- SrTi2PbO6 (P4/mmm, No. 123), P = 2 GPa: r²SCAN (remark: doubtful) c-axis length 7.830 Å
- trigonal Se (P3221), -1.6% biaxial strain in the (10-10) plane: PBE+D3(BJ) c-axis length 5.051 Å, volumetric mass density 5.474 g/cc, smallest first-neighbour distance of selenium 2.435 Å, first-shell Se bond distance (max.) 2.443 Å, εzz (z normal to the (10-10) plane) 2.226 %; vs experimental value: unstrained Se (P3121): a = 4.366, c = 4.954 Å (powder, X-ray diffraction reference card); unstrained Se (grey, P3121): density 4.8 g/cm³ (298 K)
- LaY2ScO6 (R3, No. 146), +1% strain applied along the [11-20] axis: GGA-PBE c-axis length 14.76 Å, volumetric mass density 5.237 g/cc, ⟨dNN⟩ 2.192 Å, smallest first-neighbour distance of oxygen 2.111 Å, first-shell O bond distance (max.) 2.628 Å, strain averaged over the two transverse directions -0.346 %
- CuMnSb (I-4m2, No. 119), biaxial ε∥ = +2%, (100) plane: GGA-PBE c-axis length 6.175 Å, volumetric mass density 6.907 g/cc, ⟨dNN⟩ 2.643 Å, smallest first-neighbour distance of copper 2.643 Å, first-shell Cu bond distance (max.) 2.673 Å, εzz (z normal to the (100) plane) -1.681 %
- ZnIn2GeO6 (P-6m2, No. 187), P = 16 GPa: GGA-PBE (remark: doubtful) c-axis length 11.63 Å
- In5Ga2P4As3 (R3m, No. 160), biaxial ε∥ = +1%, (11-20) plane: GGA-PBE c-axis length 72.92 Å, volumetric mass density 4.750 g/cc, ⟨dNN⟩ 2.557 Å, smallest first-neighbour distance of gallium 2.499 Å, first-shell Ga bond distance (max.) 2.545 Å, εzz (z normal to the (11-20) plane) -0.663 %
- GdScTe2 (R-3m, No. 166), -1.6% strain applied along the [1-100] axis: GGA-PBEsol c-axis length 20.87 Å, volumetric mass density 7.133 g/cc, ⟨dNN⟩ 2.946 Å, smallest first-neighbour distance of gadolinium 3.059 Å, first-shell Gd bond distance (max.) 3.063 Å, strain averaged over the two transverse directions 0.624 %
- Ba2NbZrO6 (P4/mmm, No. 123), biaxial ε∥ = -4.5%, (100) plane: GGA-PBEsol c-axis length 7.913 Å, volumetric mass density 6.929 g/cc, ⟨dNN⟩ 2.155 Å, smallest first-neighbour distance of zirconium 1.974 Å, first-shell Zr bond distance (max.) 2.128 Å, εzz (z normal to the (100) plane) 2.950 %